Calculated properties

compound & symmetry & system & method & remark & result & experiment \\
\hline
GeAs$_4$Te$_7$ & P-3m1, trigonal & - & r²SCAN+D4 & - & shear modulus of elasticity 25 GPa; E-modulus 60 GPa & - \\
Ta$_4$CrSi$_3$ & I4/mcm, tetragonal & - & r²SCAN & - & bulk modulus 216 GPa & - \\
2H-TaS2 & P63/mmc & - & r²SCAN+rVV10 & - & crystallographic density D$_x$ 6.96 g/cc; density of states at the Fermi level 0.565 per eV per atom & density = 6.86 g/cm³ (hexagonal) \\
MgSi$_3$ & P2$_1$/m, monoclinic & - & r²SCAN & - & average volume per atom 20.4 Å³ per atom & - \\
SbAs$_3$Te$_6$ & P2$_1$/m, monoclinic & - & HSE06 & - & computed minimum direct band gap 0.77 eV & - \\
RuReO4 & Pnc2 & - & r²SCAN & - & ΔH$_f$ -1.43 eV atom⁻¹ & - \\
La$_3$Pt$_2$Au$_3$Bi & P-62m, hexagonal & - & GGA-PBEsol & - & ΔH$_f$ -0.87 eV atom⁻¹ & - \\
Ag$_2$InAlTe$_4$ & I-4, tetragonal & - & HSE06 & - & computed band gap E$_g$ 1.52 eV & - \\
Nb$_5$CrC$_5$ & Cm, monoclinic & double counting: fixed, bands: pbesol, kelvin: 600 & PBEsol+DMFT at 600 K with a fixed double counting & - & magnetic-ion character at the poorer band edge in DMFT, set to 0 if gapless or if a wide band determines the gap 0.00 % & - \\
CuCd$_3$O$_4$ & Pmma, orthorhombic & - & r²SCAN+U & - & average volume per atom 12.4 Å³ per atom & - \\
BeMn$_2$TeF$_4$ & P-4, tetragonal & - & r²SCAN+U & - & net magnetic moment μ 0.00 μB/atom & - \\
Mo2CoNiPt3 & Cm & - & r²SCAN & - & crystallographic density D$_x$ 15.20 g/cc; decomposition energy ΔE$_d$ (compound minus competing phases) 15 meV/atom; cohesive energy of the solid 5.64 eV atom⁻¹; density of states at the Fermi level 0.67 per eV per atom & - \\
tetradymite-type Sb$_2$Te$_2$Se & - & - & r²SCAN+D4 & - & computed minimum direct band gap 0.25 eV & band gap = 0.34 eV (296 K, optical transmission) \\
TaReB & Cmcm, orthorhombic & - & the RPA on the bulk modulus (on r²SCAN's orbitals) & - & bulk modulus in the random-phase approximation 322 GPa & - \\
Ca$_2$NiMoO$_6$ & P2$_1$/c, monoclinic & - & r²SCAN & - & computed band gap E$_g$ 1.92 eV & - \\
VPd$_2$ & Pnma, orthorhombic & (210) slab & r²SCAN & - & surface energy γ 1.68 J m⁻² & - \\
LiCa$_2$Mn$_2$P$_3$ & Cmcm, orthorhombic & - & HSE06 & - & net magnetic moment μ 0.00 μB/atom & - \\
α-FePO$_4$ & P3$_1$21, trigonal & - & HSE06 & - & computed band gap E$_g$ 4.25 eV & - \\
In$_6$B & P-1, triclinic & - & r²SCAN & - & average volume per atom 24.0 Å³ per atom & - \\
Pd$_2$HfO$_5$ & P2/m, monoclinic & no spin & r²SCAN & - & crystallographic density D$_x$ 8.27 g/cc; cohesive energy of the solid 5.27 eV atom⁻¹; density of states at the Fermi level 0.119 per eV per atom & - \\
monoclinic Cu$_2$GeS$_3$ & Cc, monoclinic & (001) slab & r²SCAN & may be polar & surface energy γ 0.40 J m⁻² & - \\
Mn$_5$FeGe$_3$ & P6$_3$/mcm, hexagonal & - & r²SCAN & - & ΔH$_f$ -0.10 eV atom⁻¹ & - \\
Y$_4$CoSi$_2$ & C2/m, monoclinic & - & r²SCAN & - & maximum local moment m$_{max}$ 1.44 μB; saturation magnetization 0.00 T; magnitude of the spin polarization at the Fermi level 0.00 %; energy change from FM to the most stable non-FM ordering -24 meV per magnetic atom & - \\
SrCoO$_2$F & P2$_1$, monoclinic & - & r²SCAN+U & - & ΔH$_f$ -2.53 eV atom⁻¹ & - \\